DFT results

Calculations on monoclinic Bi2HgInP2 [#6] with DFT-PBEsol yield an atomic volume of 24.6 A^3/atom.
Calculations on trigonal CGe3Pb4 [#156] with DFT-r2SCAN yield a heat of formation of 0.56 eV per atom.
With DFT-HSE06, we obtain for orthorhombic Br4Cs3Rb [#65] ([001] axis strained uniaxially by +1%) a calculated energy gap of 5.42 eV.
Calculations on BaLaS2 [C2/m] with DFT-r2SCAN yield an atomic volume of 28.7 A^3/atom.
With sX-LDA, we obtain for Rb2KNbO4 [I-42m] a calculated energy gap of 4.46 eV.
With PET-MAD-S 1.6+D3(BJ) (machine-learned potential), we obtain for rhombohedral AlF6Rh [#148] a c44 of 81.38 GPa, a Poisson's ratio from the Hill-averaged bulk and shear moduli of 0.158, a v_L (polycrystal) of 5.162 km/s, a polycrystalline transverse sound velocity of 3.290 km/s and a Θ_D (elastic) of 485.6 K.
Calculations on SrAu4ZnIn [I-4m2] with GAM yield an atomic volume of 22.3 A^3/atom.
With DFT-PBEsol, we obtain for KLi5F6 [C2/m] an effective mass of electrons of 0.75 m_0.
Calculations on tetragonal AlBLi2Se4 [#82] with PET-OMAD-S (machine-learned potential) yield a heat of formation of -0.79 eV per atom.
With DFT-PBEsol, we obtain for cubic Al2IrPt [#225] an atomic volume of 13.9 A^3/atom.
As measured, unstrained Pt3V (phase not stated) has an ordered moment of 1 μB (for V, 1.7 K, atomically ordered). Calculations on D022 Pt3V ([110] axis strained uniaxially by +1.5%) with DFT-HSE06 yield a density of states within about 0.2 eV of the Fermi energy of 0.594 states/eV per atom, a DOS spin polarization near E_F of 55.71 %, a maximum spin magnetic moment on a single atom of 1.926 μ_B, an E_strain of 3.067 meV atom⁻¹ and a σ_uniaxial (tensile > 0) of 4.224 GPa.
When CuPd (Pm-3m) is measured, the band gap is 0 eV (metallic, no gap). With DFT-PBEsol, we obtain for B2 CuPd a calculated energy gap of 0.00 eV.
With r2SCAN+D3(BJ), we obtain for 1T-HfS2 [P-3m1] (at 2 GPa) a calculated minimum direct energy gap of 2.067 eV.
Calculations on Mg2Zn5Te7 [R3m] with DFT-PBEsol yield an incompressibility of 45 GPa.
When unstrained AlP (F-43m) is measured, the electronic permittivity is 7.54 and the refractive index is 3.03 (near the band-gap wavelength). Calculations on B3 aluminium phosphide (+1.5% shear deformation between [110] and [001]) with r2SCAN+D3(BJ)-ATM yield a lowest optical-branch frequency at the BZ center (negative for an imaginary mode) of 442.6 cm^-1, an ε_∞ (isotropic average) of 7.319 and an isotropically averaged refractive index n(λ → ∞) of 2.705.
Calculations on hexagonal LaPPd [#187] with DFT-PBEsol yield an incompressibility of 114 GPa.
Calculations on orthorhombic Cu2InY2 [#71] with DFT-HSE06 yield an atomic volume of 21.5 A^3/atom.
Calculations on triclinic Co3CrMo2Pt3Ta3 [#2] with PET-OMat-S (machine-learned potential) yield an incompressibility of 219 GPa.
Calculations on hexagonal AsLiRu [#189] with DFT (LDA) yield an atomic volume of 13.8 A^3/atom.
Calculations on tetragonal La2Mg2Pd [#139] (using the Mg2Sc2Pd cell parameters) with DFT-r2SCAN (remark: without LO-TO splitting) yield a highest Γ-point phonon frequency of 313 cm^-1.
Calculations on orthorhombic F2LaS2Sb [#31] (+0.75% equibiaxial strain in (001)) with DFT-r2SCAN yield a lowest optical-branch frequency at the BZ center (negative for an imaginary mode) of -84.55 cm^-1, an ε_∞ (isotropic average) of 5.692 and an isotropically averaged refractive index n(λ → ∞) of 2.386.
Calculations on trigonal GaSe3Sn [#162] with rVV10 yield a heat of formation of -0.27 eV per atom.
Calculations on V3Ru [Pm-3n] (on the lattice of V3Co) with WC (remark: doubtful: the average over energy may be far from the value at the Fermi level itself, and can even change the other way) yield a density of states within about 0.2 eV of the Fermi energy of 0.779 states/eV per atom.
Calculations on rhombohedral CdMgS4Zn2 [#160] (uniaxial [11-20] strain of -3.6%, laterally clamped) with SevenNet-l3i5 (machine-learned potential) yield an E_strain of 8.621 meV atom⁻¹ and a σ_uniaxial (tensile > 0) of -3.502 GPa.
With DFT-HSE06, we obtain for monoclinic Cu2Se2SiTe2Zn [#5] an effective mass of electrons of 0.13 m_0.
Calculations on cubic Ce3Hg4Sr [#229] with DFT-PBEsol yield an atomic volume of 27.2 A^3/atom.
With PBEsol+D3(BJ)-ATM, we obtain for BaSr2CaTe4 [Cmmm] an atomic volume of 34.6 A^3/atom.
Calculations on tetragonal Cd4SSe2Te [#121] with WC yield a calculated minimum direct energy gap of 0.470 eV.
With DFT-r2SCAN, we obtain for cubic OSr3Y [#221] (remark: without LO-TO splitting) a highest Γ-point phonon frequency of 177 cm^-1.
Calculations on orthorhombic Al3In3Mg2 [#21] with PET-OMat-S (machine-learned potential) yield a Θ_D (elastic) of 184.3 K.
Calculations on rhombohedral PbS2Zn [#166] with PBEsol0 yield a calculated minimum direct energy gap of 2.008 eV.
Calculations on K2NaBi [P63/mmc] with DFT-HSE06 yield a calculated energy gap of 0.38 eV.